Simulation summary

Hf4VO8 (space group C2/m) | r2SCAN+U+rVV10 | B_0 137 GPa
rock-salt ZrN (100) surface | r²SCAN | γ_surf 1.6 J/m²
MoAs2O7 (space group P21/c) | r2SCAN+D4 | elongation of the equilibrium crystal habit 1.15 | flatness of the Wulff construction 3.73 | surface area fraction of the dominant form on the equilibrium crystal shape 64 % | mean surface energy of the equilibrium morphology 0.31 J/m² | energy of formation for a particle 5 nanometres in size -1.550 eV/atom | equilibrium morphology sphericity 0.66
Fe2NiB (space group I-4), (231) surface | r²SCAN | γ_surf 2.5 J/m²
TbPt4Ag (space group Cmmm) | r²SCAN | density 15.63 g cm⁻³ | energy relative to the most stable decomposition products 180 meV atom⁻¹ | N(E_F) 0.46 per eV per atom
Sr2NiGa (space group Amm2) | RPA on RPBE's orbitals, for r2SCAN's lowest face | surface energy in the random phase approximation 0.42 J/m²
gamma-Ti3O5 | r2SCAN+rVV10 | net magnetization 0.2 Bohr magnetons per atom
Al3BN4 (space group Cm) | r2SCAN+rVV10 | cell volume per atom 9 Å³ per atom
BiAsTe3 (space group P21/m) | r2SCAN+rVV10 | E_form -0.1 eV/atom
low-temperature orthorhombic La2NiO4 | r²SCAN | cell volume per atom 14 Å³ per atom; vs experiment: volume 13.39 Å³/atom (diffraction)
SnIrSe (space group P21) | the study of doping limits (r2SCAN, against HSE06's band edges) | Fermi-level limit for hole doping, measured upward from the top of the valence band 0.00 eV | E_CBM − E_pin for n-type doping -0.09 eV
chalcopyrite CuInSe2 (space group I-42d) | HSE | calculated band gap 0.8 eV; vs experiment: band gap 1.04 eV (chalcopyrite, single crystal, 300 K, spectroscopic ellipsometry)
Li2CdGeS4 (space group Pmn21) | r2SCAN+rVV10 | B_0 45 GPa
Sc4GeSe3 (space group P2/c) | r²SCAN | mean surface energy of the equilibrium morphology 0.63 J/m² | flatness of the Wulff construction 1.02 | elongation of the equilibrium crystal habit 1 | equilibrium morphology sphericity 0.81 | energy of formation for a particle 5 nanometres in size -1.543 eV/atom
face-centered cubic Pb (110) surface | r²SCAN | γ_surf 0.3 J/m²; vs experiment: Pb (Fm-3m): mean surface energy 0.56 J/m² (generally measured just below the melting point)
LuCrB4 (021) surface (space group Cmmm), without spin polarization | r2SCAN+rVV10 | γ_surf 3.4 J/m²
Na2CuTaSe4 (space group P-42m) | r²SCAN | clamped-ion permittivity ε_∞ computed with the r2SCAN functional 3.23
Nb3Sb2Te5 (space group Pm-3m) | r2SCANh | cell volume per atom 24 Å³ per atom
MnIrO4 (space group I41md), neutral O vacancy defect, O-rich conditions | r²SCAN | energy of formation 3.3 eV
ordered Ca3Mg0.875Cd0.125O4 (space group Fmmm) | r2SCAN0 | E_form -3.0 eV/atom
SrAs2O6 (10-11) surface (space group P-31m) | r²SCAN | H2O adsorption energy (ΔE_ads) at a cationic metal or metalloid center -0.98 eV | CO adsorption energy (ΔE_ads) at a cationic metal or metalloid center -0.31 eV | E_ads(CO) − E_ads(H2O) on a metal or metalloid ion 0.67 eV
Y3Au4Ga7 (51-2) surface (space group C2/m) | the study of adsorption in HSE06+D4 (starting from r2SCAN's structures) | adsorption energy ΔE_H calculated with HSE06+D4 -0.32 eV | adsorption energy E_ads of CO calculated using HSE06 with the D4 dispersion correction -0.93 eV | ΔΔE_ads(H − CO) with the D4-corrected HSE06 hybrid functional 0.61 eV
W2NiB2 (space group Immm) | r²SCAN | calculated band gap 0.0 eV
SbAsSe3 (space group Pnma) | r2SCAN+rVV10 | B_0 25 GPa